Computed values

- magnesium metasilicate (MgSiO3) in P-1: G0W0 with the Bethe-Salpeter equation (from r2SCAN) theoretical G0W0+BSE optical gap 7.14 eV, energy of the lowest-lying direct excitonic state at the G₀W₀+BSE level 7.17 eV, theoretical excitonic binding energy entering the optical bandgap 0.70 eV [observed: MgSiO3 (enstatite, Pbca): band gap 8.8 eV (300 K, normal-incidence specular reflectance)]
- Y2TiWO8 in I-4: G0W0 with the Bethe-Salpeter equation (from r2SCAN) (remark: estimated for the indirect exciton, with the direct one at 4.29 eV) theoretical G0W0+BSE optical gap 4.16 eV
- MgAl10O16 in P2/m: G0W0 with the Bethe-Salpeter equation (from r2SCAN) theoretical G0W0+BSE optical gap 7.01 eV, theoretical excitonic binding energy entering the optical bandgap 0.55 eV
- alpha-strontium metasilicate: G0W0 with the Bethe-Salpeter equation (from r2SCAN) theoretical G0W0+BSE optical gap 6.98 eV, energy of the lowest-lying direct excitonic state at the G₀W₀+BSE level 7.04 eV, theoretical excitonic binding energy entering the optical bandgap 0.85 eV
- β-sodium metaaluminate: G0W0 with the Bethe-Salpeter equation (from r2SCAN) theoretical G0W0+BSE optical gap 6.46 eV, energy of the lowest-lying direct excitonic state at the G₀W₀+BSE level 6.52 eV, theoretical excitonic binding energy entering the optical bandgap 0.92 eV
- rock-salt calcium monotelluride: G0W0 with the Bethe-Salpeter equation (from r2SCAN) (remark: estimated for the indirect exciton, with the direct one at 4.18 eV) theoretical G0W0+BSE optical gap 3.03 eV [observed: optical gap 4.1 eV]
- Ba2ZnSi2O7 in C2/c: G0W0 with the Bethe-Salpeter equation (from r2SCAN) (remark: estimated for the indirect exciton, with the direct one at 6.46 eV) theoretical G0W0+BSE optical gap 6.30 eV
- C7H4OClF in P21/c: G0W0 with the Bethe-Salpeter equation (from r2SCAN) theoretical G0W0+BSE optical gap 3.73 eV, energy of the lowest-lying direct excitonic state at the G₀W₀+BSE level 3.77 eV, theoretical excitonic binding energy entering the optical bandgap 2.21 eV, binding energy of the lowest-lying singlet exciton with one-shot GW energies 2.21 eV
- KLi2As in Pmmn: G0W0 with the Wannier-Mott model (from r2SCAN) (remark: with the binding by the Wannier-Mott model) theoretical G0W0+BSE optical gap 1.83 eV, energy of the lowest-lying direct excitonic state at the G₀W₀+BSE level 1.83 eV
- Li3BiO4 in P2/c: G0W0 with the Bethe-Salpeter equation (from r2SCAN) (remark: estimated for the indirect exciton, with the direct one at 3.34 eV) theoretical G0W0+BSE optical gap 3.20 eV
- CsNdCdTe3 in Cmcm: G0W0 with the Wannier-Mott model (from r2SCAN) (remark: with the binding by the Wannier-Mott model; 4f levels left out) theoretical G0W0+BSE optical gap 2.75 eV, energy of the lowest-lying direct excitonic state at the G₀W₀+BSE level 2.79 eV
- double perovskite Ba2ScNbO6 in Fm-3m: G0W0 with the Bethe-Salpeter equation (from r2SCAN) theoretical G0W0+BSE optical gap 4.07 eV, energy of the lowest-lying direct excitonic state at the G₀W₀+BSE level 4.07 eV, theoretical excitonic binding energy entering the optical bandgap 0.57 eV